{"compound": "GdScSi4", "space_group": "I-4m2", "method": "r²SCAN", "net magnetization [μB/atom]": 1.17}
{"compound": "KLaAu4O8", "space_group": "I-4, tetragonal", "system": "+1% biaxial strain in the (001) plane", "method": "PBEsol", "elastic strain energy [meV atom⁻¹]": 1.069, "average of the two in-plane principal stresses (tension taken as positive) [GPa]": 1.404}
{"compound": "CrFeB2", "space_group": "Pmc21, orthorhombic", "method": "PBEsol", "ΔEf [eV/atom]": -0.47}
{"compound": "TaWS4", "space_group": "P-6m2, hexagonal", "method": "rev-vdW-DF2", "bulk modulus B [GPa]": 60}
{"compound": "PtMn", "space_group": "P4/mmm", "experiment": "volume = 14.66 Å³/atom (diffraction)", "method": "PBEsol", "remark": "not the ground state", "cell volume per atom [Å³/atom]": 14.4}
{"compound": "ZrO2", "space_group": "P42/nmc, tetragonal", "system": "+3% uniaxial strain along [110], other dimensions held", "experiment": "ZrO2 (tetragonal, P42/nmc): smallest direct gap = 5.87 eV (film, nanostructure, 5 nm layers in Al2O3 nanolaminate, Al2O3 absorption subtracted, optical transmission and reflection)", "method": "PBE0", "calculated smallest direct gap [eV]": 6.299}
{"compound": "Hf2VN3", "space_group": "I4/mmm, tetragonal", "method": "PBEsol", "mass density [g/cm3]": 11.70, "⟨dNN⟩ [Å]": 2.144, "lattice constant a [Å]": 3.106, "c-axis length [Å]": 13.24, "mean V-site bond distance (CN = 6) [Å]": 2.199}
{"compound": "Y2SSe2", "space_group": "P-6m2", "method": "PBEsol", "ΔEf [eV/atom]": -1.70}